First-principles data

Formula	Space group	Functional	Compression modulus [GPa]	measured
monoclinic BiInSe	P2₁/m	HSE06+D3(BJ)	23	-
monoclinic ordered AlP₀.₆As₀.₄	Cm	MACE-MPA-0 (machine-learned potential)	92	-
LuWN3	Ama2	PET-OMAD-S (machine-learned potential)	112	-
rhombohedral Al₂GaInO₆	R3m	PBEsol	202	-
monoclinic Al₃Sc₃P₂O₆	C2/m	MACE-MPA-0 (machine-learned potential)	106	-
cubic Al₂Ti₆N	Fm3̄m	MACE-MPA-0 (machine-learned potential)	143	-
Mg2ZnCdSe4	Cm	HSE06	52	-
cubic ZnAgYLa	F4̄3m	PBEsol+SOC	62	-
tetragonal AlTiC₂	P4/mmm	PET-OMAD-S (machine-learned potential)	255	-
orthorhombic PtV₅	Cmmm	PBEsol	224	-
hexagonal In₂BaP₂	P6₃/mmc	PET-OMat-S (machine-learned potential)	46	-
monoclinic CdCa₂Br₆	C2/m	HSE06+D3(BJ)	20	-
W2Ta2Si7Ge	I4mm	PET-MAD-S 1.6 (machine-learned potential)	176	-
rhombohedral Ba₂CN₂O	R3̄m	MACE-MPA-0 (machine-learned potential)	61	-
tetragonal CaRbCsH₄	I4mm	PBEsol+D3(BJ)	20	-
Ni2CuAl	Pmmm	MACE-MPA-0 (machine-learned potential)	160	-
cubic Y₃MgO	Pm3̄m	HSE06	73	-
cubic VSi	P2₁3	PET-OMAD-S (machine-learned potential)	178	-
Sc6LiCd2Ga3	Immm	PBEsol	76	-
tetragonal Fe₂BaPAs	I4mm	PBEsol	93	-
tetragonal Ga₂CuIr₂VTi₂	P4̄m2	PBEsol	201	-
tetragonal AuRb₂H₅	I4mm	PBEsol	13	-
trigonal Hf₂TaS₂Se₄	P3m1	rVV10	39	-
monoclinic Al₆Ti₃Zr₂Hf	C2/m	PBEsol	116	-
monoclinic NaAsS₂	Cc	PBEsol	19	-
ScIrSn	F-43m	HSE06	129	-
trigonal Sn₂AgAuPd	P3m1	PBEsol	103	-
cubic PbRhHfLi	F4̄3m	PET-OMAD-S (machine-learned potential)	125	-
rhombohedral KN₃	R3̄m	PBEsol	18	KN3 (I4/mcm): bulk modulus = 18.6 GPa (powder, X-ray equation of state)
Pd5AgSi	P4/mmm	HSE06	154	-
tetragonal ordered Ta₂Si₀.₇₅Ge₀.₂₅	P422	PBEsol	224	-
A15 Mo₃Ge	-	r2SCAN	253	-